First-principles data

Measurements on Mn2O3 (Pbca) find a formation enthalpy of -958 kJ/mol (orthorhombic). At the revTPSS level, orthorhombic bixbyite Mn2O3 shows a ΔHf of -1.68 eV atom⁻¹.

When Fe2Sc (P63/mmc) is measured, a = 4.974, c = 8.135 Å (300 K, powder XRD). According to BEEF-vdW, C14 Fe2Sc (#194) has a lattice parameter along the a axis of 4.974 Å and a unit-cell parameter c of 8.114 Å.

In the lab, Co3O4 (Fd-3m) shows a volume of 9.43 Å³/atom (296 K, diffraction). At the revTPSS level, cubic Co3O4 shows a mean atomic volume of 9.3 Å³/atom.

At the RPBE level, Ca2N (#166) shows a ΔHf of -0.62 eV atom⁻¹.

In experiments on SeSn (Pnma), the electronic permittivity is 16 (single crystal, along c, 295 K, far-infrared reflectance). According to revPBE, α-SeSn has a clamped-ion dielectric permittivity ε(∞) of 14.0.

In the lab, Pt3Y (Pm-3m) shows a formation enthalpy of -347.6 kJ/mol, or -0.9007 eV/atom (direct synthesis calorimetry). At the rev-vdW-DF2 level, AuCu3-type Pt3Y shows a ΔHf of -1.03 eV atom⁻¹.

When N8Si5Sr2 (Pmn21) is measured, the optical gap is 4.4 eV (approximate, reflection spectrum). According to PBE0, N8Si5Sr2 (#31) (at the r2SCAN geometry) has a computed smallest direct band-gap energy Eg,dir of 5.23 eV.

At the optB86b-vdW level, vulcanite CuTe shows a vL of 2.76 km/s, a shear wave velocity of 1.57 km/s and a θ_Debye of 180 K.

Experiment gives Pt5Se4 (P21/c) a = 6.584, b = 4.602, c = 11.1 Å (single crystal, X-ray diffraction, on the paper's own axes). According to B3LYP, Pt5Se4 (P21/c) has a lattice parameter along the a axis of 6.720 Å, a unit-cell parameter b of 4.717 Å, a unit-cell parameter c of 11.428 Å and a lattice parameter β of 102.04 °.

In experiments on GdPt (Pnma), a = 7.088, b = 4.499, c = 5.591 Å (polycrystal, diffraction, on the paper's own axes). According to r²SCAN+rVV10, GdPt (#62) has a lattice parameter along the a axis of 7.118 Å, a unit-cell parameter b of 4.479 Å and a unit-cell parameter c of 5.586 Å.

Experiment gives LaS (Fm-3m) a = 5.854 Å. According to LAK, rock-salt LaS (Fm-3m) has a lattice parameter along the a axis of 5.968 Å.

According to r²SCANh, CoLi3MnNiO6 (#5) has a computed smallest direct band-gap energy Eg,dir of 3.04 eV.

In experiments on GeS (Pnma), the smallest direct gap is 1.6 eV (single crystal, room-temperature absorption). According to G0W0@HSE06, orthorhombic GeS (structure relaxed with r2SCAN+rVV10) has a computed smallest direct band-gap energy Eg,dir of 1.96 eV.

Experiment gives C6Cr23 (Fm-3m) a volume of 10.41 Å³/atom (diffraction). At the rev-vdW-DF2 level, C6Cr23 (#225) shows a mean atomic volume of 10.0 Å³/atom.

As measured, AlCTa2 (P63/mmc) has a bulk modulus of 251 GPa (MAX phase). At the AM05 level, AlCTa2 MAX phase shows a bulk modulus K of 207 GPa.

At the r2SCAN meta-GGA level, alpha-Cr2O3 (remark: without LO-TO splitting) shows an ω_max(Γ) of 671 cm-1.